V10Ru (C2/m); DFT-PBEsol; cell volume per atom: 12.9 Å3/atom
Sc3GaO6 (R3); SevenNet-l3i5 (machine-learned potential); cell volume per atom: 11.5 Å3/atom
La<sub>3</sub>Fe<sub>2</sub>N<sub>6</sub> (I4/mmm); DFT-PBEsol; cell volume per atom: 13.0 Å3/atom
wurtzite GaP (P6<sub>3</sub>mc); PET-OMAD-S (machine-learned potential); cell volume per atom: 20.1 Å3/atom; vs lab value: GaP (F-43m): volume 20.24 Å³/atom (diffraction)
In<sub>5</sub>SbSe<sub>9</sub> (P31m); rev-vdW-DF2; cell volume per atom: 26.5 Å3/atom
C<sub>4</sub>H<sub>5</sub>BrN<sub>2</sub>O (P-1), at a pressure of 4 GPa; r2SCAN+D3(BJ); cell volume per atom: 9.0 Å3/atom; vs lab value: C4H5BrN2O (P-1) at ambient pressure: volume 11.53 Å³/atom (293 K, diffraction)
TlFeSe2 (C2/m); hybrid DFT (HSE06) (remark: not the ground state; doubtful: it relaxed to a cell whose proportions differ from the given one's by over 8%); cell volume per atom: 26.3 Å3/atom; vs lab value: volume 25.75 Å³/atom (diffraction)
CdClI (C2/m); rev-vdW-DF2; cell volume per atom: 30.6 Å3/atom
TiNb4 (I4/m), at 6 GPa; PET-OMat-S (machine-learned potential); cell volume per atom: 17.4 Å3/atom
CoCuAl<sub>5</sub> (R3m); PET-OMat-S (machine-learned potential); cell volume per atom: 14.5 Å3/atom
C<sub>4</sub>H<sub>6</sub>N<sub>2</sub>S<sub>2</sub>Si (Pmmn); SevenNet-0+D3(BJ) (machine-learned potential); cell volume per atom: 12.3 Å3/atom
Co<sub>2</sub>Cu<sub>3</sub>NiAl<sub>6</sub> (Pm), +4.5% [001] uniaxial strain; PET-OMat-S (machine-learned potential); cell volume per atom: 12.7 Å3/atom
MgAl<sub>10</sub>O<sub>16</sub> (R3m), -0.8% [1-100] uniaxial strain; DFT (r2SCAN); cell volume per atom: 9.2 Å3/atom
Ti<sub>5</sub>V<sub>2</sub> (R-3m); DFT-PBEsol; cell volume per atom: 15.6 Å3/atom
scheelite LuNbO<sub>4</sub> (I4<sub>1</sub>/a), ε<sub>biax</sub> = +0.8% in the (001) plane; DFT (r2SCAN); cell volume per atom: 12.1 Å3/atom
Bi<sub>2</sub>SbS<sub>4</sub> (Imma), -2% [100] uniaxial strain; hybrid DFT (HSE06); cell volume per atom: 26.2 Å3/atom
Ga4Al3P2As5 (Imm2), at 2 GPa; DFT (r2SCAN); cell volume per atom: 21.5 Å3/atom
CoPd<sub>4</sub>NiSn<sub>2</sub> (Amm2); MACE-MPA-0 (machine-learned potential); cell volume per atom: 15.4 Å3/atom
antiperovskite Ba3SnO (Pm-3m), +1.5% biaxial strain in the (001) plane; DFT (r2SCAN); cell volume per atom: 33.4 Å3/atom; vs lab value: unstrained Ba3SnO (Pm-3m): volume 32.34 Å³/atom (diffraction)
MgZn<sub>2</sub>HgTe<sub>4</sub> (I-4); DFT (r2SCAN); cell volume per atom: 31.4 Å3/atom
Ti<sub>4</sub>AlC<sub>2</sub>N<sub>3</sub> (R3m); PET-OMat-S (machine-learned potential); cell volume per atom: 9.7 Å3/atom
CTe<sub>2</sub> (Cmce), at a pressure of 0.5 GPa; SCAN+rVV10; cell volume per atom: 31.2 Å3/atom
C<sub>18</sub>H<sub>10</sub>Cl<sub>2</sub>N<sub>2</sub>O<sub>4</sub> (P2<sub>1</sub>/c), at a pressure of 1.5 GPa; r2SCAN+D3(BJ); cell volume per atom: 9.2 Å3/atom; vs lab value: C18H10Cl2N2O4 (P21/c) at ambient pressure: volume 10.73 Å³/atom (300 K, diffraction)
YFeGa (P4/nmm); WC; cell volume per atom: 18.4 Å3/atom
NaIn<sub>2</sub>TiCl<sub>6</sub> (R-3); DFT (r2SCAN); cell volume per atom: 26.2 Å3/atom
Cu<sub>5</sub>Co<sub>7</sub> (P3m1); MACE-MPA-0 (machine-learned potential); cell volume per atom: 11.3 Å3/atom
Fe6GaIn (P4/mmm); DFT-PBEsol; cell volume per atom: 12.4 Å3/atom
Ti<sub>2</sub>Nb<sub>5</sub> (R-3m); MACE-MPA-0 (machine-learned potential); cell volume per atom: 18.0 Å3/atom
MoRh8 (I4/mmm), -1% biaxial strain in the (001) plane; GFN1-xTB (tight binding); cell volume per atom: 14.7 Å3/atom
TiSi3VC5 (P3m1); MACE-MPA-0 (machine-learned potential); cell volume per atom: 11.2 Å3/atom
SnSeS (P4/mbm); mBEEF; cell volume per atom: 24.4 Å3/atom
KBaSb (P-62m); N12; cell volume per atom: 40.2 Å3/atom